Simulation summary

DFT (PBE) gives Bi_Sn in SnSi₂Ge₃ in P3m1 (1/4 substitution) a mean density of states in a window of roughly ±0.4 eV centred on EF of 0.163 states/eV per atom. DFT (PBE) gives SnBiSbTe₄ in R3m (remark: doubtful: the gap is so narrow that the bands may be inverted) an electron band mass of 0.12 m_0. DFT (PBE) predicts that Brᵢ× in vacancy-ordered double perovskite Rb₂TeBr₆ (simulation box of 36 atoms) has a net spin magnetic moment per cell of 1 Bohr magnetons and a maximum spin magnetic moment on a single atom of 0.346 Bohr magnetons. DFT (LDA) predicts that Pb₃CdSn₂Te₃Se₃ in Amm2 has a mean density of states in a window of roughly ±0.4 eV centred on EF of 0.116 states/eV per atom. DFT (PBE) predicts that a (100) film of SnGeSiN4 (about 14 Å thick (on the ordered crystal's own axes)) has an E_vac − E_CBM of 4.66 eV. MACE-MPA-0 (machine-learned potential) predicts that Ga_Hg in Mg₅Hg₃ in P6₃/mcm (1/12 substitution) has a substitution energy E_sub of 0.22 eV. MACE-MPA-0 (machine-learned potential) gives LaRhSb in P-62m a bulk elastic modulus of 90 GPa. MACE-MPA-0 (machine-learned potential) gives Al₂B₄PN₅ in C222 a Hill-averaged shear modulus GH of 118.2 GPa, an aggregate Young's modulus Y (VRH) of 300.0 GPa, a highest zone-center phonon frequency of the computed cell of 818.1 cm^-1, an energy relative to the composition-weighted average of AlB₂N₃ and AlB₂P₃ in their I-4m2 forms of 180.5 meV per atom, a polycrystalline Poisson's ratio ν (Hill average) of 0.269 and a Vickers hardness (empirical model) of 17.86 GPa. r²SCAN+D3(BJ) gives zircon-type ThGeO₄ a volume of 14.3 A^3/atom. When it is measured, the volume is 14.24 Å³/atom (diffraction). MACE-MPA-0 (machine-learned potential) predicts that a neutral Hf-on-Si antisite (site 1 of 2) in HfSi3O8 in C2/m (24-atom cell, from the pure elements) has a ΔEf of -1.19 eV. DFT (PBE) predicts that the (001) surface of alpha-cristobalite GeO2 in P41212 (14.4 Å film) has an E_vac − E_CBM of 5.84 eV. DFT (PBEsol) predicts that Fe₃RuZn₂Ge₂ in I4mm has a mean density of states in a window of roughly ±0.4 eV centred on EF of 0.964 states/eV per atom, a spin polarisation in the vicinity of the Fermi level of -44.42 % and a maximum spin magnetic moment on a single atom of 1.723 Bohr magnetons. DFT (PBE) gives the (010) facet of C54-TiSi₂ (slab thickness = 4.1 Å) a mean density of states in a window of roughly ±0.2 eV centred on EF of 0.743 states/eV per atom. vdW-DF-cx gives S_As in Ga₃NPAs in P3m1 (1/4 substitution) a mean density of states in a window of roughly ±0.4 eV centred on EF of 0.084 states/eV per atom. DFT (PBE) predicts that the (010) facet of Si₆C₃SnGe₂ in Cm (slab thickness = 16.2 Å) has a surface energy σ of 1.16 J/m². DFT (PBE) gives Sb_Ge (site 3 of 4) in Si₂CGe in Cm (1/8 substitution) a substitution energy E_sub of 1.64 eV. DFT (PBEsol) gives V_As× (site 1 of 4) in In₅PAs₄ in Cm (30-atom supercell, referenced to the pure elements) (remark: doubtful) a ΔEf of 2.37 eV. DFT (PBEsol) predicts that the (010) facet of SnGeO₄ in P2₁/c (slab thickness = 9.9 Å) has an E_vac − E_CBM of 6.65 eV. DFT (PBEsol) predicts that Cs₂SnBr₃Cl₃ in Fmm2 has an average distance between each Br atom and its closest neighbour of 2.612 Å. DFT (PBEsol) predicts that SnP in I4mm has a volume of 21.7 A^3/atom. DFT (r2SCAN) predicts that the (001) surface of PtGa in P213 (9.9 Å film) has a surface energy σ of 1.15 J/m². MACE-MPA-0+D3(BJ) (machine-learned potential) predicts that the (11-20) surface of Al2AsSb in P3m1 (10.4 Å film) has a surface energy σ of 0.69 J/m². MACE-MPA-0 (machine-learned potential) predicts that Nᵢ× in Sc₄InN₅ in Immm (30-atom supercell, referenced to the pure elements) has a ΔEf of 3.23 eV. DFT (PBE) gives In₅AlN₄AsP in Cm a theoretical E_gap of 0.00 eV. DFT (PBEsol) gives the (11-20) facet of LiGdSe₂ in R-3m (slab thickness = 6.1 Å) an E_vac − E_CBM of 3.91 eV. SevenNet-l3i5 (machine-learned potential) gives BeNi in Pm-3m a formation energy per atom of -0.50 eV atom⁻¹. MACE-MPA-0 (machine-learned potential) gives Ni₂In₃ in P-3m1 a volume of 18.3 A^3/atom. In experiments on it, the volume is 17.65 Å³/atom (diffraction). PBE+D3(BJ) gives Gaᵢ× in InGa₃As₂Sb₂ in Pm (simulation box of 32 atoms) a mean density of states in a window of roughly ±0.4 eV centred on EF of 0.115 states/eV per atom. HSE06@PBE predicts that the (110) surface of 3C-SiC in F-43m (20.1 Å film, hydrogen-capped) has an E_vac − E_CBM of 3.18 eV. PET-MAD-S 1.6 (machine-learned potential) predicts that BiF₃ in Pm-3m has a volume of 23.3 A^3/atom. As measured, BiF3 (Fm-3m) has a volume of 12.09 Å³/atom (295 K, diffraction). DFT (r2SCAN) predicts that the (100) surface of NiFe in C2/m (16.5 Å film) has a mean density of states in a window of roughly ±0.2 eV centred on EF of 0.839 states/eV per atom, a spin polarisation in the vicinity of the Fermi level of -63.15 % and a maximum spin magnetic moment on a single atom of 3.108 Bohr magnetons. DFT (PBE) gives Sn_Ta in Ta in Im-3m (1/32 substitution) a mean density of states in a window of roughly ±0.4 eV centred on EF of 1.204 states/eV per atom.